Ti5Cu3 (P4/mmm, No. 123) by PBEsol -> DOS within ~0.2 eV of E_F 0.812 states/eV per atom, shear modulus (VRH average) 51.01 GPa, polycrystalline Young's modulus (Hill) 136.2 GPa, elastic stiffness coefficient c11 196.8 GPa, elastic stiffness coefficient c12 84.67 GPa, elastic stiffness coefficient c13 127.3 GPa
RuWPtAl (F-43m, No. 216) by HSE06 (remark: doubtful: it includes the strain energy of another functional's geometry) -> formation enthalpy 0.0 eV per atom
Cs2HgSe2 (C2/m, No. 12), biaxially strained by +2.4% in the (001) plane, cell otherwise fixed by r²SCAN -> hole effective mass (harmonic mean over directions) 1.314 m_e, strain energy E_s 3.975 meV/atom, average of the two in-plane principal stresses (tension taken as positive) 0.640 GPa
YNi2Zn (Pmma) by OFR2 -> calculated E_gap 0.0 eV
β-O, biaxially strained by +2% in the (0001) plane, cell otherwise fixed by r²SCAN -> maximum local spin moment 0.653 Bohr magnetons
Nb2CoSb (P2_1/m, No. 11) by r²SCAN -> average volume per atom 18 Å3/atom
V3Pd7 (C2/m), spins ferromagnetic by LDA (VWN) -> DOS within ~0.4 eV of E_F 1.178 states/eV per atom, spin polarisation near the Fermi level 33.88 %, maximum local spin moment 1.071 Bohr magnetons
YMnCuP2 (I-4m2, No. 119) by PBEsol (remark: not the ground state) -> DOS within ~0.2 eV of E_F 0.567 states/eV per atom, spin polarisation near the Fermi level -32.98 %, maximum local spin moment 1.557 Bohr magnetons
C3H20N4S10 (Fmm2, No. 42) by HSE06+D3(BJ) -> calculated smallest direct gap 2.518 eV
TaWN2 (P-3m1, No. 164) by r²SCAN -> theoretical density 15.61 g cm⁻³, ⟨d_NN⟩ 2.206 angstrom, lattice parameter along the a axis 2.874 angstrom, unit-cell edge length c 17.52 angstrom, average W-site bond length (6 nearest neighbors) 2.196 angstrom
MgVF6 (C2/m), -2% biaxial strain in the (100) plane by HSE06 -> net magnetization 0.1 μB/atom
Hg4ZnSeTe4 (R3m, No. 160), uniaxial strain ∥ [0001]: +1% by GAM (remark: doubtful: the differences between the cells may be largely numerical noise or rounding) -> strain energy E_s 0.395 meV/atom
Pb2GeO4 (Pmc2_1, No. 26) by MACE-MPA-0 (machine-learned potential) (remark: doubtful: it relaxed to a cell whose proportions differ from the given one's by over 8%) -> average volume per atom 18 Å3/atom
hexagonal PdTe by HSE06 -> average volume per atom 21 Å3/atom [observed: volume = 21.17 Å³/atom (diffraction)]
inverse trirutile Cr2TeO6, spin-paired calculation by MS2 (remark: doubtful: it includes the strain energy of another functional's geometry) -> ΔE vs. ferromagnetic start 1823 meV per Cr atom
VNiSb (P6_3/mmc, No. 194) by rMS-RPBEl -> calculated E_gap 0.0 eV
Cr5Te4 (I4/m) by PBEsol -> formation enthalpy 0.0 eV per atom
YCrNi6 (P4/mmm, No. 123) by PBEsol -> speed of sound (longitudinal, polycrystalline) 5.715 km s⁻¹, transverse elastic wave velocity in the polycrystal 3.037 km s⁻¹, Debye temperature Θ_D from the average sound velocity 440.1 K
PdPt3Se8 (R-3), +2.4% biaxial strain in the (0001) plane by GFN1-xTB (tight binding) -> DOS within ~0.4 eV of E_F 0.483 states/eV per atom, strain energy E_s 7.583 meV/atom, average of the two in-plane principal stresses (tension taken as positive) 2.437 GPa
VPd3 (P63/mmc) by PBEsol -> average volume per atom 14 Å3/atom [observed: VPd3 (I4/mmm): volume = 14.34 Å³/atom (diffraction)]
In4SiGeS10 (P1) by r²SCAN (remark: doubtful) -> hole effective mass (harmonic mean over directions) 0.953 m_e
TiHfZrTaSe8 (Cm) by r²SCAN+D3(BJ) -> DOS within ~0.4 eV of E_F 0.342 states/eV per atom
HfTiTe4 (P2/m) by LDA (remark: doubtful: it includes the strain energy of another functional's geometry) -> formation enthalpy -0.7 eV per atom
Hf4SnS9Se (P3m1), at 6 GPa by rev-vdW-DF2 -> average volume per atom 20 Å3/atom